Ag2MgHgAs2S6 in P1 (-0.75% uniaxial strain along [100]) was studied in PBEsol, where its average volume per atom equals 20.9 Å^3/atom.
ZrNb7 in P2/m (-2.25% biaxial strain in the (100) plane) was studied in ADP (force field), where its average volume per atom equals 17.8 Å^3/atom.
Li₄NiPdAs₄ in C2/m was studied in PET-OMat-S (machine-learned potential), where its K_0 equals 47 GPa.
InAuSe in Cmme was studied in PBE+D3(BJ) (remark: doubtful: it relaxed to a cell whose proportions differ from the given one's by over 8%), where its average volume per atom equals 32.2 Å^3/atom.
KBiO₂ in R3̄m was studied in r2SCAN, where its average volume per atom equals 17.4 Å^3/atom. When KBiO2 (C2/c) is measured, the volume is 18.92 Å³/atom (diffraction).
Within LDA, CaAl₂ in I4/mmm (on the lattice of CaMg2) is found to have an average DOS within approximately ±0.2 eV of the Fermi level of 0.479 states/eV per atom.
Within rev-vdW-DF2, ZrReS₂Te₂ in P6̄m2 (at 1.5 GPa) is found to have an average volume per atom of 21.9 Å^3/atom.
In3PAs2 in I-4m2 was studied in PET-OMAD-S (machine-learned potential), where its average volume per atom equals 27.3 Å^3/atom.
Within LDA, V₅SnN₆ in C2/m (remark: doubtful: it includes the strain energy of another functional's geometry) is found to have a formation enthalpy of -1.11 eV/atom.
InGaPSb in Pmm2 (-1.6% biaxial strain in the (001) plane) was studied in PBE, where its lattice parameter a equals 4.187 angstrom, its b equals 4.251 angstrom, its unit-cell edge length c equals 6.207 angstrom, its crystallographic density D_x equals 5.070 g/cm³, its mean nearest-neighbor separation equals 2.542 angstrom and its distance from antimony to the closest atom in its first coordination shell equals 2.644 angstrom.
Within MACE-MPA-0 (machine-learned potential), NaZn₂Ge₂ in I4/mmm (-1% uniaxial strain along [001]) is found to have an average volume per atom of 19.8 Å^3/atom.
YCuMn3O8 in P3m1 was studied in r2SCAN, where its calculated band gap on the k-point mesh, which may exceed the true gap (0 if below 0.1 eV) equals 0.40 eV.
Within PET-MAD-S 1.6 (machine-learned potential), SiGe in Ama2 (-1.6% uniaxial strain along [100]) is found to have an average volume per atom of 21.2 Å^3/atom.
CoAl₂ in P3̄m1 was studied in r2SCAN, where its average DOS within approximately ±0.2 eV of the Fermi level equals 0.445 states/eV per atom, its spin polarisation in the vicinity of the Fermi level equals -21.77 % and its maximum site-projected spin moment equals 0.984 μB.
SnSi4 in R3m (+1.2% biaxial strain in the (0001) plane) was studied in SevenNet-0 (machine-learned potential), where its average volume per atom equals 23.1 Å^3/atom.
Al₂AsSb in P3m1 was studied in HSE06+SOC, where its calculated bandgap equals 0.73 eV.
Within r2SCAN, SnSi₃Ge₄ in R3m (-2.25% biaxial strain in the (0001) plane, other dimensions held) is found to have an average DOS within approximately ±0.2 eV of the Fermi level of 0.058 states/eV per atom.
Within HSE06@PBE, Ga₂TeSe in P3m1 (P3m1 order with 10% unlike pairs) is found to have a calculated bandgap of 0.91 eV. Experimentally, GaTe0.5Se0.5 (alloy, monoclinic, C2/m) has a band gap of 1.8 eV (nanostructure, photoluminescence).
AlGaO₃ in R3c (-1% biaxial strain in the (11-20) plane) was studied in MACE-MPA-0 (machine-learned potential), where its average volume per atom equals 9.2 Å^3/atom.
GeSiC₂ in P3m1 was studied in PBEsol (remark: doubtful: the cell isn't fully relaxed), where its average DOS within approximately ±0.4 eV of the Fermi level equals 0.209 states/eV per atom.
Sr₃ZrHf₂O₉ in P4/mmm was studied in r2SCAN, where its calculated E_g^dir equals 4.343 eV.
Within SCAN, Ge2BiGaTe5 in P3m1 (P3m1 order with 10% unlike pairs) (remark: doubtful: it includes the strain energy of another functional's geometry) is found to have a formation enthalpy of -0.08 eV/atom.
LaMn₂Li₃ in P6/mmm was studied in MACE-MPA-0 (machine-learned potential) (remark: not the ground state), where its average volume per atom equals 18.9 Å^3/atom.
Within PBEsol, LaKO₂ in P6₃/mmc (at 1.5 GPa) is found to have a calculated E_g^dir of 1.472 eV.
CuAu-ordered AlInAs2 in P-4m2 (+1.6% uniaxial strain along [110], other dimensions held) was studied in GLLB-SC, where its average electron effective mass equals 0.08 m0.
MgAl in R3̄m was studied in PBE, where its elastic stiffness c13 equals 37.14 GPa, its elastic stiffness c33 equals 103.9 GPa, its elastic stiffness c44 equals 30.58 GPa, its isotropic Poisson ratio (VRH) equals 0.278, its longitudinal sound speed in the polycrystalline material equals 6.411 km s⁻¹ and its isotropic aggregate V_S equals 3.556 km s⁻¹.
vanadium diselenide in P3̄m1 was studied in PBE+D3(BJ), where its magnetization M equals 0.18 μB/atom.
aluminum phosphide in P6̄m2 was studied in LDA, where its elastic stiffness c44 equals 7.01 GPa.
PbBi₂TiO₆ in R3 was studied in r2SCAN, where its directional harmonic mean hole mass ⟨1/m_h*⟩⁻¹ equals 0.916 m0, its Voigt–Reuss–Hill shear modulus equals 12.02 GPa, its aggregate Young's modulus Y (VRH) equals 34.43 GPa, its elastic stiffness c11 equals 162.0 GPa and its elastic stiffness c12 equals 144.8 GPa.
Within rev-vdW-DF2, Ge₂SbAsTe₅ in P3m1 (-1% biaxial strain in the (0001) plane) is found to have a lattice parameter a of 4.170 angstrom, a unit-cell edge length c of 17.07 angstrom, a crystallographic density D_x of 6.329 g/cm³, a mean nearest-neighbor separation of 2.946 angstrom, a distance from germanium to the closest atom in its first coordination shell of 2.951 angstrom and a maximum distance from Ge to its first-shell neighbors of 2.998 angstrom.
Within optB86b-vdW, MnPd in Pm3̄m (remark: not the ground state) is found to have an average DOS within approximately ±0.2 eV of the Fermi level of 0.567 states/eV per atom, an average band velocity magnitude at E_F of 5.916 10⁵ m/s and a maximum site-projected spin moment of 3.901 μB. Experimentally, MnPd (P4/mmm) has an ordered moment of 4.4 μB (for Mn, neutron diffraction).
Within PBE+U, Ba₄Cr₆WO₁₆ in Fmm2 is found to have an average volume per atom of 19.6 Å^3/atom.